Calculated properties

| crystal | space group | system | functional | remark | result | experiment |
|---|---|---|---|---|---|---|
| YPd$_{2}$Au$_{8}$ | - | (100) surface slab, about 7 Å thick, orientation given in the ordered crystal's axes, with silver in place of the outermost gold | HSE06 | - | calculated electronic band gap 0.00 eV | - |
| TaRuB | Pmma | neutral Ta vacancy (V$_{\mathrm{Ta}}$) (11-fold site), cell size N$_{atoms}$ = 36 | SOGGA11 | - | D(E) averaged from about 0.4 eV below to about 0.4 eV above E$_{F}$ 0.358 states/eV per atom | - |
| TiNi4Cu3 | I4/mmm | (100) surface, 7.3 Å film | r²SCAN | - | surface energy 2.18 J/m² | - |
| MnFeAl$_{12}$ | Amm2 | neutral interstitial H (H$_{\mathrm{i}}$), cell size N$_{atoms}$ = 28 | r²SCAN | - | maximum host-atom displacement 0.133 Å | - |
| (110) BeGeSb$_{2}$ surface | I$\bar{4}$2d | 10.3 Å thick | PBEsol | - | IP 4.58 eV | - |
| ZrNb2Mo2 | - | (001) film, about 9 Å thick (on the ordered crystal's own axes), with W for the outermost Mo | PBEsol | - | avg. NN distance r$_{NN}$ 2.714 Å; distance between the outermost atomic planes 7.107 Å; distance from a substituted site to the nearest host atom in the film 2.623 Å | - |
| HfZr3Mo4Si4 | Pm | - | r²SCAN | - | D(E) averaged from about 0.4 eV below to about 0.4 eV above E$_{F}$ 0.430 states/eV per atom; alloy formation enthalpy from the Pnma parent compounds HfMoSi and ZrMoSi 0.622 meV atom⁻¹ | - |
| (100) ordered Sc$_{0.75}$In$_{0.25}$N surface | I4/mmm | 4.5 Å thick | LDA | - | IP 4.29 eV | - |
| Hf3Co | Cmcm | neutral Co vacancy, 24-atom cell | LDA | - | D(E) averaged from about 0.4 eV below to about 0.4 eV above E$_{F}$ 1.225 states/eV per atom | - |
| Ruddlesden-Popper Ba$_{2}$ZrO$_{4}$ | I4/mmm | Au incorporated on the Zr sublattice (Au$_{\mathrm{Zr}}$), 1-in-5 replacement | PBEsol | - | net magnetic moment of the simulation cell (spin only) 1 Bohr magnetons; largest local magnetic moment (spin contribution) 0.368 Bohr magnetons | - |
| Sb$_{2}$SSe$_{2}$ | R3m | two-dimensional crystal, number of layers: 3 | LDA | doubtful: the smearing may have much effect on the result | E$_{vac}$ − E$_{CBM}$ 5.94 eV | - |
| AgHgPS$_{4}$ | Pc | neutral P antisite on the Hg site (P$_{\mathrm{Hg}}$), cell size N$_{atoms}$ = 28 | PBEsol | - | net magnetic moment of the simulation cell (spin only) 1 Bohr magnetons; largest local magnetic moment (spin contribution) 0.231 Bohr magnetons | - |
| La2Zn2In | P4/mbm | - | PBEsol | - | D(E) averaged from about 0.4 eV below to about 0.4 eV above E$_{F}$ 0.811 states/eV per atom | - |
| SbAt$_{3}$ | R$\bar{3}$ | two-dimensional crystal, number of layers: 3 | rVV10 | - | cleavage energy 0.34 J/m² | - |
| Mg2Pb3Se3Te2 | Imm2 | - | PBEsol | - | median photon energy of the optical transitions 2.593 eV | - |
| SrCaMnO4 | I4mm | neutral Ca-on-Mn antisite, 28-atom cell, from the pure elements | optB88-vdW | doubtful: it includes the strain energy of another functional's geometry | formation enthalpy 2.90 eV | - |
| Sc$_{8}$Au$_{6}$InSn | C2/m | - | r²SCAN | - | ρ 9.097 g/cm3; avg. NN distance r$_{NN}$ 2.862 Å; a-axis length 16.07 Å; lattice parameter b 4.832 Å; lattice constant c 8.493 Å; lattice angle β of the conventional cell 100.8 degrees | - |
| Ru$_{2}$Ge$_{3}$ | P$\bar{4}$c2 | Fe incorporated on the Ge sublattice (Fe$_{\mathrm{Ge}}$) (5-fold site), 1-in-24 replacement | r2SCAN+rVV10 | doubtful: the moment doesn't fit the electron count, so bands are partly filled on this k-mesh | net magnetic moment of the simulation cell (spin only) 4.444 Bohr magnetons; largest local magnetic moment (spin contribution) 3.514 Bohr magnetons | - |
| CoNiCuAl | F$\bar{4}$3m | - | MACE-MPA-0 (machine-learned potential) | - | ΔE$_{f}$ -0.26 eV per atom | - |
| γ-GaSe | R3m | In substituting for Se (site 2 of 2), 1 in 14 | DD-RSH-CAM | doubtful: the run may have ended in a false, metastable or unconverged electronic or spin state | calculated largest gap near E$_{F}$ 0.532 eV; calculated highest occupied to lowest unoccupied eigenvalue gap 0.000 eV; net magnetic moment of the simulation cell (spin only) 0.250 Bohr magnetons; largest local magnetic moment (spin contribution) 0.029 Bohr magnetons | undoped GaSe (R3m): band gap 2.0 eV |
| Pt$_{2}$Ni$_{2}$Cu$_{5}$Al | C2 | - | PBEsol | - | ΔE$_{f}$ -0.21 eV per atom | - |
| (11$\bar{2}$0) CsKCd$_{2}$P$_{2}$ surface | P$\bar{3}$m1 | 6.6 Å thick | HLE17 | - | E$_{vac}$ − E$_{CBM}$ 3.31 eV | - |
| CsRbHg3Sn2S8 | P1 | - | PBEsol | - | polycrystalline transverse sound velocity 1.211 km/s; θ$_{D}$ from elastic constants 131.9 K | - |
| Pd$_{2}$Ni$_{2}$AgIn$_{5}$ | P3m1 | - | HSE06 | - | D(E) averaged from about 0.4 eV below to about 0.4 eV above E$_{F}$ 0.323 states/eV per atom | - |
| Rh2InP | Pmmn | (100) surface, 7.1 Å film | HSE06 | doubtful: it includes the strain energy of another functional's geometry | surface energy 1.37 J/m² | - |
| LuScCu2O2SeS | Imm2 | - | optB88-vdW | - | electron band mass 1.59 m_0 | - |
| HfSnS2Se2 | C2/m | - | HISS | - | calculated largest gap near E$_{F}$ 1.710 eV; calculated highest occupied to lowest unoccupied eigenvalue gap 1.710 eV | - |
| TaSi2 | P3112 | Cr substituting for Ta, 1 in 9 | r2SCAN+rVV10 | - | D(E) averaged from about 0.4 eV below to about 0.4 eV above E$_{F}$ 0.295 states/eV per atom | - |
| NbZnGa | P4/nmm | - | rMS-RPBEl | - | D(E) averaged from about 0.2 eV below to about 0.2 eV above E$_{F}$ 0.220 states/eV per atom | - |
| TiSiO$_{4}$ (titanium orthosilicate) | P$\bar{4}$2$_{1}$m | (100) surface plane, 8.7 Å thick | r2SCAN+D3(BJ)-ATM | - | E$_{vac}$ − E$_{CBM}$ 5.47 eV | - |
| Pt$_{3}$Pd$_{7}$ | P$\bar{1}$ | Cu incorporated on the Pd sublattice (Cu$_{\mathrm{Pd}}$) (site 1 of 4), 1-in-21 replacement | PET-OMat-S (machine-learned potential) | - | substitution energy -0.22 eV | - |
| In$_{2}$Te$_{3}$ (indium(III) telluride) | C2/m | two-dimensional crystal, number of layers: 2 | HISS | - | calculated E$_{g}$ (direct) 1.663 eV | bulk In2Te3 (F-43m): smallest direct gap 1.14 eV (298 K) |